Benchmark for FeGa3 (P42/mnm)

Lattice constant c. Calculations give 6.534 Å with vdW-DF3-opt2, 6.587 Å with optB88-vdW, 6.455 Å with PBE0, 6.573 Å with DFT (PBE), 6.465 Å with r2SCAN+rVV10, 6.527 Å with optB86b-vdW, 6.46 Å with HSE06 hybrid DFT, 6.544 Å with r2SCAN-L, 6.454 Å with r2SCAN+D3, 6.346 Å with HSE06+D3, 6.42 Å with revTPSS, 6.395 Å with DFT-LDA, 6.494 Å with r2SCAN meta-GGA and 6.465 Å with DFT (PBEsol). Measurements give 6.556 Å (tP16), 6.555 Å (tetragonal FeGa3 type, powder, X-ray diffraction), 6.546 Å (1.5 K, neutron powder diffraction) and 6.56 Å (tetragonal, powder XRD).

Formation energy. Calculations give -0.254 eV/atom with PET-OMat-S+D3(BJ) (machine-learned potential), -0.257 eV/atom with PBE+D3, 0.019 eV/atom with B3LYP, -0.24 eV/atom with RPA, on the r2SCAN structure, 0.055 eV/atom with LAK, 0.053 eV/atom with HSE06 hybrid DFT, -0.231 eV/atom with PET-OMat-S (machine-learned potential), -0.103 eV/atom with r2SCAN meta-GGA, -0.233 eV/atom with DFT (PBE), -0.218 eV/atom with MACE-MPA-0 (machine-learned potential), -0.257 eV/atom with revPBE+D3, 0.032 eV/atom with PBE0, -0.275 eV/atom with DFT-LDA and -0.28 eV/atom with DFT (PBEsol). Measurements give -99.2 kJ/mol, or -0.257 eV/atom (formation enthalpy, powder, 298 K, direct synthesis calorimetry).

Melting point. Calculations give 1119 K with PET-OMat, by thermodynamic integration, by a universal potential. In the lab it is 824 °C, or 1097 K (CoGa3 type, incongruent (peritectic)) and 834 °C, or 1107 K (incongruent).

Volume. Calculations give 15.46 Å³/atom with HSE06 hybrid DFT, 15.37 Å³/atom with r2SCAN+rVV10, 16.31 Å³/atom with BEEF-vdW, 15.35 Å³/atom with r2SCANh, 16.45 Å³/atom with revPBE, 15.53 Å³/atom with r2SCAN meta-GGA, 16.07 Å³/atom with PET-OMat-S (machine-learned potential), 16.52 Å³/atom with rVV10, 16.12 Å³/atom with DFT (PBE), 17.87 Å³/atom with vdW-DF2, 15.4 Å³/atom with DFT (PBEsol), 15.43 Å³/atom with PBE0, 14.92 Å³/atom with DFT-LDA and 15.12 Å³/atom with r2SCAN0. In the lab it is 16.07 Å³/atom (diffraction) and 16.12 Å³/atom (diffraction).

Debye temperature. Calculations give 446 K with HSE06 hybrid DFT, 433 K with DFT-LDA, 450 K with PBE0, 433 K with r2SCAN+rVV10, 420 K with PBE+D3, 397 K with optB88-vdW, 411 K with optB86b-vdW, 429 K with r2SCAN meta-GGA, 424 K with DFT (PBEsol), 406 K with DFT (PBE), 368 K with BLYP, 347 K with vdW-DF2, 457 K with HSEsol and 409 K with vdW-DF3-opt2. Experiment gives 382 K (single crystal, calorimetric, T^3 term of heat capacity below 3 K).